DFT results

Crystal & Space group & Case & expt. & Method & Result \\
\hline
Zn$_{2}$PN$_{3}$ & Cmc2$_{1}$ & - & - & DFT-r2SCAN & volume 10 Å³ per atom \\
Nb$_{2}$O$_{5}$ & C2 & - & Nb2O5 (B, C2/c): refractive index = 2.64 (at 632.8 nm) & PBEsol, of the electrons alone, at long wavelengths & refractive index 2.410; birefringence 0.042 \\
Tl$_{2}$Pd$_{3}$Se$_{4}$ & Fmmm & - & - & r2SCAN+rVV10 & volume 24 Å³ per atom \\
Y$_{5}$Ge$_{3}$ & P6$_{3}$/mcm & - & formation enthalpy = -718.4 kJ/mol (298.15 K) & DFT-r2SCAN & formation energy -0.9 eV per atom \\
Mg$_{3}$V$_{2}$B$_{2}$O$_{4}$ & R-3m & - & - & DFT-r2SCAN & formation energy -2.2 eV per atom \\
LuPaTc$_{2}$ & Fm-3m & - & - & DFT-PBEsol & net magnetic moment 0.0 μB per atom \\
Sb & Pm-3m & no spin & Sb (Pm-3m): volume = 31.55 Å³/atom (diffraction) & r2SCAN+rVV10 & volume 29 Å³ per atom \\
Y$_{2}$PtAg & Fm-3m & - & - & r2SCAN, for the best-conducting or the mean polarisation & energy of the lowest plasmon for the best-conducting or the mean polarisation 11.71 eV \\
LiCaAcN$_{2}$ & P3m1 & - & - & r2SCAN+rVV10 & density 5.99 g/cm³; energy above competing phases 38 meV/atom; cohesive energy 4.44 eV/atom \\
BaSn$_{2}$S$_{5}$ & Fd-3m & - & - & r2SCAN+rVV10 with independent particles and HSE06's gap, at 589 nm & birefringence at 589 nm, if that lies below the direct gap 0.000 \\
β-ZnC$_{2}$O$_{4}$ & - & - & - & r2SCAN, of the electrons alone & birefringence 0.221; refractive index 1.744 \\
NaGe$_{2}$N$_{3}$ & Imm2 & gap: HSE06, wavelength: 589, thickness: 500 & - & r2SCAN with independent particles and HSE06's gap, at long wavelengths & long-wave refractive index by independent particles 2.12; long-wave birefringence by independent particles 0.042 \\
CsAuI2Br & I4/mmm & - & - & r2SCAN+rVV10 & holes' distance to the next band at their edge 0.59 eV; electrons' least distance to the next band, among the states near their edge 2.01 eV; holes' least distance to the next band, among the states near their edge 0.47 eV; mean mass of the heavier carrier 0.19 mₑ \\
PdAlO$_{2}$ & R-3m & - & - & DFT-r2SCAN & phonon-limited resistivity at 300 K along the best direction in r2SCAN 2.88 μΩ cm; ratio of the highest to the lowest resistivity by direction in r2SCAN 20.73; phonon-limited resistivity at 77 K by Ziman's formula 0.55 μΩ cm; rise of the phonon-limited resistivity with temperature at 300 K in r2SCAN 0.42 % per K; Drude lifetime of the electrons at 300 K in r2SCAN 71.1 fs; plasma energy in r2SCAN 4.04 eV \\
PdBr2F & Immm & - & - & r2SCAN+rVV10 & volume 22 Å³ per atom \\
NaGaS$_{2}$ & I-42d & window: 120 400 & - & DFT-PBEsol & strongest Raman line between 120 and 400 cm⁻¹ 263 cm⁻¹; scattering efficiency of the strongest Raman line between 120 and 400 cm⁻¹ 353.7 10⁻⁹ per cm and steradian; scattering efficiency of all the Raman lines between 120 and 400 cm⁻¹, longitudinal ones aside 541.8 10⁻⁹ per cm and steradian; share of the strongest Raman line between 120 and 400 cm⁻¹ in the spectrum's area 62 %; highest vibration at Γ, without the longitudinal shift 371 cm⁻¹ \\
Ca2RhAl & R3m & - & - & DFT-r2SCAN & density 3.02 g/cm³; energy above competing phases 88 meV/atom; cohesive energy 3.80 eV/atom; states at Fermi level 0.62 per eV per atom \\
NaSbTe$_{2}$ & Fdd2 & - & - & DFT-r2SCAN & electronic permittivity by r2SCAN 12.50 \\
SrZn$_{3}$O$_{4}$ & I-42m & - & - & DFT-HSE06 & formation energy -1.8 eV per atom \\
Ag$_{3}$TeI & Pc & - & - & DFT-HSE06 & computed band gap 1.5 eV \\
KBSe$_{2}$ & Fddd & compare: mixture & - & LDA against the same mixture & energy in LDA above the mixture of its competing phases 40 meV per atom \\
Ti$_{6}$OsSb & P4/mmm & - & - & DFT-r2SCAN & largest atomic moment 1.46 μB; magnetisation 0.43 T; size of the spin polarisation at Fermi level 65 %; lead of parallel spins over the best other order 50.9 meV per magnetic atom \\
HfZr$_{2}$N$_{3}$ & I4/mmm & - & - & phonons alone in PBEsol, at 300 K & mean free path of electrons at 300 K 6.0 nm \\
RbLiPb$_{2}$Te$_{3}$ & R3m & - & - & DFT-r2SCAN & net magnetic moment 0.0 μB per atom \\
KCuO & I4/mmm & - & - & HSE06, of the electrons alone, at long wavelengths & birefringence 0.140; refractive index 1.783 \\
OsIr$_{7}$Al$_{8}$ & Pm-3m & - & - & DFT-r2SCAN & resistivity at 300 K 2 μΩ cm \\
V5Te4 & C2/m & wavelength: 633, thickness: 10 & - & DFT-r2SCAN & reflectance at 633 nm 38 %; plasmonic quality −ε1/ε2 at 633 nm 0.00; lightness L* 68; redness a* 0.00; yellowness b* -1; chroma C* 1 \\
VBe12 & I4/mmm & - & - & DFT-r2SCAN & net magnetic moment 0.0 μB per atom \\
Li2BeGeO4 & Pc & - & - & DFT-r2SCAN & volume 9 Å³ per atom \\
Li$_{4}$CuCl$_{5}$ & Cmmm & - & - & r2SCAN+rVV10, averaged at 300 K & mean hole mass 1.01 mₑ \\
ScNbB4 & P6/mmm & - & - & DFT-r2SCAN & volume 10 Å³ per atom \\
LiAu$_{3}$ & I4/mmm & - & - & DFT-PBEsol & resistivity at 300 K of a square wire 8 nm wide 14.0 μΩ cm \\